DFT results

C49 TiSi2(001) (Cmcm), 8.9 Å film / DFT (PBE) / E_surf: 1.65 J/m²
MnP-type NiSi (Pnma), (100) surface, 10.2 Å film / DFT-LDA / DOS near EF (about ±0.2 eV): 0.433 states/eV per atom
wurtzite GaAs (P63mc) / DFT (PBEsol) / average volume per atom: 22.6 Å³ per atom [expt.: GaAs (F-43m): volume = 22.59 Å³/atom (diffraction)]
SrB6(110) (Pm-3m), 11.9 Å film / DFT (r2SCAN) / calculated energy gap: 0.00 eV [expt.: bulk SrB6 (cubic hexaboride (CaB6 type), Pm-3m): band gap = 1.0 eV (20 K, ARPES)]